First-principles data

With mTASK, we obtain for Rb₂LiTeH [P4/mmm] a conduction-band effective mass of 0.56 mₑ. Calculations on Ba₂Sr₂Zn [P4/mmm] with DFT-PBEsol (remark: doubtful) yield a ρ(300 K) of 105.3 micro-ohm cm. Calculations on ScCu2GaO4 [P-3m1] (+2.25% biaxial strain in the (0001) plane) with DFT (LDA) yield a calculated smallest valence-to-conduction band gap at the same k-point of 1.321 eV. With PET-OMAD-S+D3(BJ) (machine-learned potential), we obtain for KNaCu₂Se₂ [P3̄m1] a volume of 19.9 A^3/atom. Calculations on CuC₂N₃ [Cmcm] with DFT (LDA) yield a calculated smallest valence-to-conduction band gap at the same k-point of 2.543 eV. With optB88-vdW, we obtain for Ba₂IrNi [R3m] (remark: doubtful: it includes the strain energy of another functional's geometry) a heat of formation of -0.16 eV per atom. Calculations on Y₂GaAl [Fm3̄m] with MACE-MPA-0 (machine-learned potential) yield a volume of 23.6 A^3/atom. With hybrid DFT (HSE06), we obtain for MgBeSbH [P3m1] a density of states within about 0.2 eV of the Fermi energy of 0.098 states/eV per atom. With r2SCAN50, we obtain for alpha-CdP₂ (-1.5% [010] uniaxial strain) a calculated smallest valence-to-conduction band gap at the same k-point of 4.650 eV. Experiment gives unstrained CdP2 (P43212) a band gap of 2.02 eV (single crystal, 293 K). Calculations on AgIn2 [Fm-3m] with DFT (r2SCAN) yield a K0 of 55 GPa. With r2SCAN+D3(BJ), we obtain for orthorhombic CuGeO₃ (-0.5% [010] uniaxial strain) (remark: not the ground state; without LO-TO splitting) a highest phonon wavenumber at q = 0 (without LO–TO splitting) of 867 cm⁻¹. Experimentally, unstrained CuGeO3 (orthorhombic, Pmma) has a highest zone-centre phonon of 880 cm⁻¹ (powder, 300 K, FT-Raman spectroscopy). Calculations on Cs2KIn2I5 [C2/m] with DFT (LDA) yield a volume of 43.8 A^3/atom. Calculations on ZnAg₃ [Pmmm] with OFR2 yield a density of states within about 0.2 eV of the Fermi energy of 0.271 states/eV per atom and an average Fermi velocity of 10.97 10⁵ m/s. With hybrid DFT (HSE06), we obtain for W₄Nb₃ [R3̄m] a softest optical mode frequency at q = 0 (negative if unstable) of 138.2 cm⁻¹. Calculations on Ru₃As₇P₅ [P1] (+1% [010] uniaxial strain) with DFT-PBEsol yield a softest optical mode frequency at q = 0 (negative if unstable) of 116.3 cm⁻¹. With DFT (LDA), we obtain for HfTaNbC₂ [Imm2] (+2% biaxial (001) strain at constant perpendicular cell length) a calculated energy band gap of 0.00 eV. With rev-vdW-DF2, we obtain for RuNiIr [I4mm] (in the RuNiCu lattice) a density of states within about 0.2 eV of the Fermi energy of 1.279 states/eV per atom and an average Fermi velocity of 3.860 10⁵ m/s. Calculations on Sb₂S₂Se [R3̄m] ((0001) biaxial strain, ε = -2.25%) with HSE06+D3 (remark: doubtful) yield an elastic strain energy of 9.434 meV atom⁻¹. With DFT-PBEsol, we obtain for Ir₂Zn₃ [P3̄m1] (remark: doubtful) a density of states within about 0.2 eV of the Fermi energy of 0.557 states/eV per atom. With DFT (r2SCAN), we obtain for Co₆ZnGaSn₄ [P6/mmm] (in the Co₆ZnGaGe₄ lattice) a density of states within about 0.4 eV of the Fermi energy of 0.572 states/eV per atom, a spin polarization around the Fermi energy of -50.42 % and a largest single-site spin moment (m_max) of 0.722 μB. With DFT (r2SCAN), we obtain for Mg5S3Se2 [I-4m2] (remark: without LO-TO splitting) a highest phonon wavenumber at q = 0 (without LO–TO splitting) of 391 cm⁻¹. With DFT-PBEsol, we obtain for BaPdAlSi2 [I4mm] a volume of 20.1 A^3/atom. Calculations on Mg₃Te₂Se [Immm] with PBEsol+D3(BJ) (remark: without LO-TO splitting) yield a highest phonon wavenumber at q = 0 (without LO–TO splitting) of 244 cm⁻¹. With DFT-PBEsol, we obtain for Al₃B₄N₇ [R3m] (P = 2.5 GPa) (remark: without LO-TO splitting) a highest phonon wavenumber at q = 0 (without LO–TO splitting) of 1231 cm⁻¹.